First-principles data

formula, space group, theory, V/N [Å³ per atom], observed
ScSe2, "P-1, No. 2", rVV10, 26, -
Y16Sc3Al5O36, "P1, No. 1", DFT (r2SCAN), 14, -
Ga2STe2, Imm2, DFT (r2SCAN), 29, -
Ca6AlFeO2, "Fm-3m, No. 225", LDA+U, 21, -
D1a WNi4, -, SevenNet-l3i5 (machine-learned potential), 12, volume 11.67 Å³/atom (diffraction)
BaCaRh4In2, "P2/m, No. 10", DFT-PBEsol, 24, -
HfTi2SiO8, "Cmm2, No. 35", MACE-MPA-0 (machine-learned potential), 10, -
Ta2SnO6, C2/m, hybrid DFT (HSE06), 15, Ta2SnO6 (Cc): volume 12.85 Å³/atom (diffraction)